First-principles data

## trigonal Mo2S3Se in P3m1
PBE+D3(BJ) results
V/N: 17.8 Å3/atom

## orthorhombic TiZrSi2 in Pmn2_1, +1% biaxial strain in the (001) plane
PET-OMat-S (machine-learned potential) results
V/N: 16.6 Å3/atom

## monoclinic Sn3Si5Ge8 in Cm, Cm order with 29% unlike pairs
GFN1-xTB (tight binding) results
V/N: 24.8 Å3/atom

## rhombohedral antimony triiodide
PBE+D3 results
V/N: 40.1 Å3/atom
experiment: volume = 42.20 Å³/atom (diffraction)

## orthorhombic AgNaK4Cl6 in Cmmm
MACE-MPA-0+D3(BJ) (machine-learned potential) results
V/N: 27.6 Å3/atom

## rhombohedral Zn3MgS4 in R3m
DFT (PBEsol) results
V/N: 20.0 Å3/atom

## rhombohedral AlZnScO4 in R3m
PET-MAD-S 1.6 (machine-learned potential) results
V/N: 11.3 Å3/atom

## trigonal Co2W in P-3m1
r2SCAN meta-GGA results
remark: doubtful
V/N: 12.6 Å3/atom

## monoclinic Ge3Si7 in Cm
SevenNet-0 (machine-learned potential) results
V/N: 21.3 Å3/atom

## orthorhombic TiTa5C6 in Cmmm, +0.75% uniaxial strain along [100]
PET-MAD-S 1.6 (machine-learned potential) results
V/N: 11.0 Å3/atom

## KRhIn in F-43m
DFT (PBE) results
V/N: 26.6 Å3/atom

## trigonal NbTa2C3 in P-3m1
DFT (PBE) results
V/N: 11.2 Å3/atom

## orthorhombic Nb2CN in Pmmn, -2% uniaxial strain along [001]
PET-OMat-S (machine-learned potential) results
V/N: 11.2 Å3/atom

## cubic Ga3Y in Pm-3m
PET-OMat-S (machine-learned potential) results
V/N: 19.8 Å3/atom

## monoclinic HgCd5Se6 in Cm, -2.4% uniaxial strain along [100]
SevenNet-l3i5+D3(BJ) (machine-learned potential) results
V/N: 28.8 Å3/atom

## rhombohedral ScLa3O6 in R3, +0.8% biaxial strain in the (0001) plane
PET-OMAD-S+D3(BJ) (machine-learned potential) results
V/N: 17.0 Å3/atom

## PtIr3GeSi3 in Pm
DFT (PBEsol) results
V/N: 14.6 Å3/atom

## Hf4Zr3Sn in Pmm2, -1% uniaxial strain along [010]
MACE-MPA-0 (machine-learned potential) results
V/N: 22.5 Å3/atom

## tetragonal zirconia, at 7.5 GPa
optB88-vdW results
V/N: 11.0 Å3/atom
experiment: ZrO2 (P42/nmc) at ambient pressure: volume = 11.16 Å³/atom (diffraction)

## L12 Pt3Ti in Pm-3m
MACE-MPA-0 (machine-learned potential) results
V/N: 15.3 Å3/atom
experiment: volume = 14.80 Å³/atom (diffraction)

## orthorhombic Al4AsSb3 in Cmmm
DFT (PBEsol) results
V/N: 20.6 Å3/atom

## rhombohedral SnPbSSe in R3m, +1.6% biaxial strain in the (0001) plane
PBE+SOC results
V/N: 27.6 Å3/atom

## B13C2 in R-3m
MACE-MPA-0 (machine-learned potential) results
V/N: 7.4 Å3/atom

## monoclinic Bi4NO4Br in C2/m, -4.5% uniaxial strain along [010]
PET-OMat-S+D3(BJ) (machine-learned potential) results
V/N: 17.7 Å3/atom

## trigonal SnHfS2Se2 in P3m1, at 2 GPa
DFT-LDA results
V/N: 21.7 Å3/atom

## rhombohedral AlGa2In2N5 in R-3m
MACE-MPA-0 (machine-learned potential) results
V/N: 10.7 Å3/atom

## wurtzite aluminum antimonide
DFT-LDA results
V/N: 28.4 Å3/atom
experiment: AlSb (F-43m): volume = 28.86 Å³/atom (diffraction)

## TaMn2B6 in P6/mmm
MACE-MPA-0 (machine-learned potential) results
V/N: 8.1 Å3/atom

## tetragonal SnHgCu2S4 in I-4
SevenNet-0 (machine-learned potential) results
V/N: 22.0 Å3/atom

## rhombohedral barium titanate in R3m, -1.5% uniaxial strain along [0001]
DFT (PBEsol) results
V/N: 12.7 Å3/atom
experiment: unstrained BaTiO3 (R3m): volume = 12.83 Å³/atom (diffraction)

## tetragonal SnHfLaKO6 in P4mm, +1.2% biaxial strain in the (001) plane
MACE-MPA-0 (machine-learned potential) results
V/N: 14.1 Å3/atom

## orthorhombic Zn2CdMgO4 in Amm2, -2.4% biaxial strain in the (001) plane
PBEsol+D3 results
V/N: 12.9 Å3/atom